DFT results

compound & space group & system & method & remark & highest zone-center phonon frequency [cm-1] & lab value \\
\hline
TiMoN2 & P-6m2 & at 6 GPa & PET-OMat-S (machine-learned potential) & without LO-TO splitting & 635 & - \\
beryllium & #194 & - & r2SCAN+rVV10 & without LO-TO splitting & 717 & - \\
InGa3As4 (indium gallium arsenide) & #38 & ε_biax = +4.5% in the (001) plane, all other strains zero & r2SCAN & without LO-TO splitting & 230 & - \\
Ag6AlAs & Pmm2 & - & MACE-MPA-0 (machine-learned potential) & without LO-TO splitting & 196 & - \\
hcp Ru & P63/mmc & at 6 GPa & GFN1-xTB (tight binding) & without LO-TO splitting & 225 & - \\
β-indium monoselenide & - & - & r2SCAN+D3(BJ) & without LO-TO splitting & 229 & highest zone-centre phonon 227 cm⁻¹ (micro-Raman at room temperature) \\
MoWS4 & - & sheet, +3% biaxial strain in its plane & PBEsol & without LO-TO splitting & 445 & - \\
PbLa2ZrO6 (lead lanthanum zirconium oxide) & #121 & - & SevenNet-l3i5 (machine-learned potential) & without LO-TO splitting & 637 & - \\
MoSeTe & P-6m2 & +3.6% biaxial strain in the (0001) plane & rev-vdW-DF2 & without LO-TO splitting & 314 & - \\
Ru3Pd3GeSi2 & #174 & - & MACE-MPA-0 (machine-learned potential) & without LO-TO splitting & 356 & - \\
RuNiAl2 intermetallic & #123 & (001) biaxial strain, ε = +3% & PBEsol & without LO-TO splitting & 404 & - \\
NbSSe & - & nanosheet & PBE & without LO-TO splitting & 361 & - \\
Zn2SeTe & P3m1 & - & PET-MAD-S 1.6 (machine-learned potential) & without LO-TO splitting & 207 & - \\
GeSi3 & #10 & (100) biaxial strain, ε = -2.4% & Tersoff (force field) & without LO-TO splitting & 550 & Si0.75Ge0.25 (diamond-type random alloy, Fd-3m): highest zone-centre phonon 502 cm⁻¹ (film, 300 K, Raman scattering) \\
gallium arsenide & - & under uniaxial strain of +1% in the [111] direction & MACE-MPA-0 (machine-learned potential) & without LO-TO splitting & 246 & unstrained GaAs (F-43m): highest zone-centre phonon 269 cm⁻¹ (far-infrared ellipsometry) \\
Mg2CdZnO4 (magnesium cadmium zinc oxide) & #156 & +2.25% shear deformation between [1-100] and [0001] & MACE-MPA-0 (machine-learned potential) & without LO-TO splitting & 567 & - \\